[hybrid DFT (HSE06)] orthorhombic PdSn3P4 in Fmm2: electronic density of states near the Fermi level (within about 0.4 eV) = 0.058 states/eV per atom
[DFT (r2SCAN)] hexagonal Sc3As2Se in P6_3/mmc, -3% uniaxial strain along [0001]: length of lattice vector a = 3.900 angstrom, unit-cell parameter c = 18.57 angstrom, theoretical density = 4.936 g/cm^3, average nearest-neighbor distance = 2.695 angstrom, d_min(Se–first shell) = 2.823 angstrom, distance from selenium to the furthest atom in its first coordination sphere = 2.823 angstrom
[PBEsol+DMFT] rhombohedral CrGaF6 in R-3: largest long-lived d-shell local moment in the paramagnetic state = 2.943 Bohr magnetons, largest instantaneous d-shell magnetic moment = 3.024 Bohr magnetons
[DFT (PBEsol)] tetragonal Cs2MgH4 in I4/mmm: Hill-averaged shear modulus GH = 12.81 GPa, VRH Young's modulus = 30.89 GPa, C11 = 39.51 GPa, C12 = 12.13 GPa, C13 = 6.47 GPa
[EAM (force field)] Ta2Ni3 in P4/nmm (remark: doubtful: it relaxed to a cell whose proportions differ from the given one's by over 8%): C11 = 122.5 GPa, C12 = 149.6 GPa, C13 = 115.7 GPa, C33 = 163.3 GPa, C44 = 64.37 GPa
[hybrid DFT (HSE06)] monoclinic MgV2P2O10 in C2/m, +2% uniaxial strain along [010]: length of lattice vector a = 8.794 angstrom, cell parameter along the b axis = 6.489 angstrom, unit-cell parameter c = 6.336 angstrom, theoretical density = 3.261 g/cm^3, average nearest-neighbor distance = 1.581 angstrom, d_min(V–first shell) = 1.594 angstrom
[PBEsol+DMFT] CuClI in P1, P1 order with 62% unlike pairs: largest long-lived d-shell local moment in the paramagnetic state = 0.010 Bohr magnetons, largest instantaneous d-shell magnetic moment = 0.313 Bohr magnetons, QP mass enhancement = 1.002
[LDA+U] tetragonal LuScCu2O2Se2 in P4mm, -4.5% uniaxial strain along [110]: cell volume per atom = 14 Å3/atom
[DFT (PBEsol)] tetragonal SmB5C in P4mm: magnetic moment = 0.8 Bohr magnetons per atom
[RS-DDH] monoclinic SOCl2 in P2_1/m: computed minimum vertical band gap = 6.365 eV
[SevenNet-l3i5 (machine-learned potential)] hexagonal GdPd2Al3 in P6/mmm: cell volume per atom = 18 Å3/atom [experiment: volume = 17.60 Å³/atom (diffraction)]
[DFT (PBEsol)] hexagonal NbZnGa in P6_3/mmc: electronic density of states near the Fermi level (within about 0.2 eV) = 0.818 states/eV per atom
[PET-MAD-S 1.6 (machine-learned potential)] tetragonal ordered CdS0.25Se0.5Te0.25 in I-4m2: cell volume per atom = 24 Å3/atom
[PBEsol+DMFT] trigonal Fe7SnAl4 in P-3m1, on the lattice of Fe7GaAl4: largest long-lived d-shell local moment in the paramagnetic state = 1.534 Bohr magnetons, largest instantaneous d-shell magnetic moment = 2.195 Bohr magnetons, QP mass enhancement = 3.507
[PET-MAD-S 1.6 (machine-learned potential)] hexagonal Li3PdGa2Al3 in P-62m: cell volume per atom = 15 Å3/atom
[SevenNet-0 (machine-learned potential)] cubic FeCo2Zn in Fm-3m (remark: without LO-TO splitting): ω_max(Γ) = 231 1/cm